Q: What does r²SCAN give for ordered AlP0.5As0.5 (#160) (at 6 GPa)?
A: The calculated bandgap is 1.62 eV.

Q: What does LDA give for CdHg2STe2 (#156)?
A: The polycrystalline shear modulus in the Voigt-Reuss-Hill approximation is 14.19 GPa, the isotropic Young's modulus in the Voigt–Reuss–Hill (VRH) scheme is 38.86 GPa, the stiffness matrix element C11 is 72.91 GPa, the stiffness matrix element C12 is 39.06 GPa, the stiffness matrix element C13 is 35.24 GPa and the stiffness matrix element C33 is 81.21 GPa.

Q: What does PBE give for Mn2AlGa2 (Cmmm)?
A: The average volume per atom is 14.3 Å³/atom.

Task: estimate the SevenNet-0 (machine-learned potential) result for La2CuZrS6 (#225).
Answer: lowest optical phonon frequency at Γ (imaginary shown as negative) -166.2 1/cm

Task: estimate the LDA result for Pb5Ge11 (#156) (remark: without LO-TO splitting).
Answer: highest optical phonon frequency at Γ 256 1/cm

Measurements on unstrained SrSnO3 (Pnma) find a volume of 13.07 Å³/atom (diffraction).
Q: What does rigid-ion Morse (force field) give for cubic SrSnO3 (Pm-3m) (-1% uniaxial strain along [111])?
A: The average volume per atom is 13.4 Å³/atom.

Task: estimate the SevenNet-l3i5 (machine-learned potential) result for Ga3PAs2 (#8) (-1.2% uniaxial strain along [001]).
Answer: average volume per atom 22.6 Å³/atom

Task: estimate the PBEsol result for ReFePt4Ga2 (#166) (remark: doubtful).
Answer: average volume per atom 14.6 Å³/atom

Task: estimate the GW (G0W0@PBE) result for ordered In0.5Ga0.5Se (#164) (+1.2% biaxial strain in the (0001) plane).
Answer: calculated min. direct gap 0.856 eV

Q: What does r²SCAN give for RhSi (P21/c) (-1% biaxial strain in the (100) plane) (remark: doubtful)?
A: The DOS near E_F (about ±0.2 eV) is 0.071 states/eV per atom.

Task: estimate the PBE+D3(BJ) result for NbMo3S4Se4 (#6).
Answer: mass per unit volume 6.067 g/cm³, mean nearest-neighbor separation 2.449 Å, a-axis length 5.631 Å, unit cell dimension b 3.255 Å, unit-cell edge length c 12.32 Å and β (conventional cell) 91.06 degrees

Task: estimate the PET-OMat-S (machine-learned potential) result for TiVMnFe (#99).
Answer: heat of formation -0.33 eV/atom

Q: What does PBE give for AuCrSe2 (#164)?
A: The DOS near E_F (about ±0.2 eV) is 0.247 states/eV per atom, the average Fermi velocity is 3.862 10⁵ m/s, the spin polarization around the Fermi energy is 40.22 % and the largest on-site spin moment is 3.120 μ_B.

In experiments on Sn3N4 (γ, spinel, Fd-3m), the density is 7.42 g/cm³.
Task: estimate the PBEsol result for Sn3N4 (#220).
Answer: mass per unit volume 6.688 g/cm³, mean nearest-neighbor separation 2.059 Å, a-axis length 7.425 Å and minimum distance from Sn to any other atom 2.059 Å

Q: What does LDA give for LaCuGa3 (#119)?
A: The heat of formation is -0.56 eV/atom.

Task: estimate the vdW-DF-cx result for LuPtSn2 (P4/mmm) (remark: doubtful: it includes the strain energy of another functional's geometry).
Answer: heat of formation -0.60 eV/atom

As measured, Nb3Sn (Pm-3n) has a volume of 18.33 Å³/atom (diffraction).
Q: What does r²SCAN give for cubic Nb3Sn?
A: The average volume per atom is 18.6 Å³/atom.

Task: estimate the r²SCAN+rVV10 result for CuFeSeTe (#25) (on the lattice of MnFeSeTe).
Answer: net spin moment 0.90 μ_B/atom

Q: What does PBE give for Ba2SnTiO6 (#25)?
A: The heat of formation is -2.63 eV/atom.

Q: What does PBE give for a free-standing 2D crystal of Ge (remark: doubtful)?
A: The DOS near E_F (about ±0.2 eV) is 0.186 states/eV per atom.

Task: estimate the GFN1-xTB (tight binding) result for GeSi4C5 (R3m) (remark: doubtful: it relaxed to a cell whose proportions differ from the given one's by over 8%).
Answer: average volume per atom 11.9 Å³/atom

Task: estimate the r²SCAN result for In2GaAlO6 (#8) (-2.4% biaxial strain in the (100) plane) (remark: doubtful).
Answer: hole conductivity effective mass (directional harmonic mean) 1.636 mₑ

Task: estimate the PBE result for Tb4Ni13C4 (#65).
Answer: average volume per atom 12.9 Å³/atom

Task: estimate the rigid-ion Morse (force field) result for ordered Ge0.5Si0.5O2 (#65) (+1% biaxial strain in the (100) plane).
Answer: strain energy 3.036 meV/atom and direction-averaged in-plane stress σ_ip (positive for tension) 5.414 GPa

Q: What does PET-OMat-S (machine-learned potential) give for PbCdSe2 (#156)?
A: The lowest optical phonon frequency at Γ (imaginary shown as negative) is 20.83 1/cm.

In experiments on AlGa2N3 (alloy, P63mc), the band gap is 4.09 eV (film, photoluminescence peak).
Q: What does PBE0@PBE give for AlGa2N3 (#9) (-1.5% uniaxial strain along [100])?
A: The calculated bandgap is 4.47 eV.

Task: estimate the PBE result for rutile-type NiF2.
Answer: m_e* 2.14 mₑ

Task: estimate the MEAM (force field) result for MnFeCo2Ni4 (Pmm2) (remark: without LO-TO splitting).
Answer: highest optical phonon frequency at Γ 305 1/cm

Q: What does PBEsol give for Bi2O2Se (#139) (-2.4% uniaxial strain along [001], other dimensions held)?
A: The mean nearest-neighbor separation is 2.491 Å, the shortest center-to-vertex distance in the Bi coordination polyhedron is 2.306 Å and the longest center-to-vertex distance in the Bi coordination polyhedron is 2.306 Å.

When unstrained Ag3AsSe3 (R3c) is measured, the volume is 23.06 Å³/atom (diffraction).
Q: What does PBE give for Ag3AsSe3 (R3c) (-1% biaxial strain in the (0001) plane)?
A: The average volume per atom is 25.0 Å³/atom.

Q: What does PET-OMat-S (machine-learned potential) give for BaSrZrSnO6 (#216) (-1.5% uniaxial strain along [001])?
A: The average volume per atom is 14.5 Å³/atom.

Task: estimate the HSE03 result for Sc3AlN4 (Pmmm).
Answer: calculated min. direct gap 1.148 eV